First-principles data

According to DFT-r2SCAN, LaNbO4 (space group I41/a) (-1.5% uniaxial strain along [001]) (remark: without LO-TO splitting) has a highest Γ-point phonon frequency of 806 cm^-1. In the lab, LaNbO4 (C2/c) shows a highest zone-centre phonon of 803 cm⁻¹ (at room temperature, by Raman spectroscopy, on a polycrystal). According to DFT-r2SCAN, Li₃VO₄ (trilithium vanadate) (space group I-42m, No. 121) (remark: without LO-TO splitting) has a highest Γ-point phonon frequency of 839 cm^-1. In experiments on Li3VO4 (Pmn21), the highest zone-centre phonon is 884 cm⁻¹ (powder, infrared absorption). According to DFT-HSE06, Sn2Si2CGe3 (space group Amm2) (at 6 GPa) (remark: without LO-TO splitting) has a highest Γ-point phonon frequency of 576 cm^-1. At the DFT-PBEsol level, Sc₃GeSe₂ (space group Immm, No. 71) ([100] axis strained uniaxially by +3%) (remark: without LO-TO splitting) shows a highest Γ-point phonon frequency of 258 cm^-1. At the DFT-HSE06 level, BeCd3TeS3 (space group R3m) (remark: without LO-TO splitting) shows a highest Γ-point phonon frequency of 450 cm^-1. At the DFT-PBEsol level, Sc₃CoAl₃Ge₂ (space group P-62m, No. 189) (remark: without LO-TO splitting) shows a highest Γ-point phonon frequency of 387 cm^-1. According to PET-MAD-S 1.6 (machine-learned potential), MgAu₂ZnAl (space group P3m1, No. 156) (remark: without LO-TO splitting) has a highest Γ-point phonon frequency of 312 cm^-1. According to DFT-r2SCAN, Ca2SiGeO6 (space group Pmc21) (remark: without LO-TO splitting) has a highest Γ-point phonon frequency of 1013 cm^-1. According to DFT-r2SCAN, ordered BaZn₂AlSi₀.₅Ge₀.₅ (space group Amm2, No. 38) (-2.25% axial strain along [001] at fixed cross-section) (remark: without LO-TO splitting) has a highest Γ-point phonon frequency of 346 cm^-1. At the PET-OMat-S (machine-learned potential) level, B2 NiMn (remark: without LO-TO splitting) shows a highest Γ-point phonon frequency of 243 cm^-1. According to rVV10, CuGaSe₂ (copper gallium selenide) (space group Pm, No. 6) (external pressure of 0.5 GPa) (remark: without LO-TO splitting) has a highest Γ-point phonon frequency of 247 cm^-1. When CuGaSe2 (chalcopyrite, I-42d) at ambient pressure is measured, the highest zone-centre phonon is 273 cm⁻¹ (single crystal, E mode, Raman). At the DFT-r2SCAN level, FePb2 (space group P42/mnm) (remark: not the ground state; without LO-TO splitting) shows a highest Γ-point phonon frequency of 216 cm^-1. At the PET-OMAD-S (machine-learned potential) level, Sc₂Se₃ (scandium sesquiselenide) (space group P2₁/m, No. 11) (remark: without LO-TO splitting) shows a highest Γ-point phonon frequency of 307 cm^-1. At the DFT-PBEsol level, CaMo₂O₅ (space group P2₁/m, No. 11) ((100) plane strained biaxially by +3%) (remark: doubtful: it relaxed to a cell whose proportions differ from the given one's by over 8%; without LO-TO splitting) shows a highest Γ-point phonon frequency of 820 cm^-1. According to vdW-DF3-opt2, ordered K₂Te₀.₅Se₀.₅ (space group P4/mmm, No. 123) (remark: without LO-TO splitting) has a highest Γ-point phonon frequency of 148 cm^-1. According to DFT-r2SCAN, PdCuPO (space group P4/nmm) (remark: without LO-TO splitting) has a highest Γ-point phonon frequency of 508 cm^-1. At the DFT-r2SCAN level, PtAg₃ (space group Pm-3m, No. 221) ((111) plane strained biaxially by +2%) (remark: without LO-TO splitting) shows a highest Γ-point phonon frequency of 171 cm^-1. According to PET-MAD-S 1.6 (machine-learned potential), CaTiPt₂Al (space group I-4m2, No. 119) (remark: without LO-TO splitting) has a highest Γ-point phonon frequency of 326 cm^-1. According to DFT-r2SCAN, B19′ NiTi (+2.4% shear deformation between [100] and [010]) (remark: without LO-TO splitting) has a highest Γ-point phonon frequency of 259 cm^-1. At the CHGNet 0.3.0 (machine-learned potential) level, CrB-type scandium monosilicide ([010] axis strained uniaxially by -1%) (remark: without LO-TO splitting) shows a highest Γ-point phonon frequency of 299 cm^-1. At the DFT-PBEsol level, In2Al4N3As3 (space group P3m1) (remark: without LO-TO splitting) shows a highest Γ-point phonon frequency of 674 cm^-1. At the MACE-MPA-0 (machine-learned potential) level, SrPtAuZn (space group R3m, No. 160) (remark: without LO-TO splitting) shows a highest Γ-point phonon frequency of 169 cm^-1. According to optB88-vdW, RhGe₂ (space group I4/mcm, No. 140) (remark: without LO-TO splitting) has a highest Γ-point phonon frequency of 242 cm^-1. According to DFT (LDA), L21 TiNi₂Ga (remark: without LO-TO splitting) has a highest Γ-point phonon frequency of 261 cm^-1.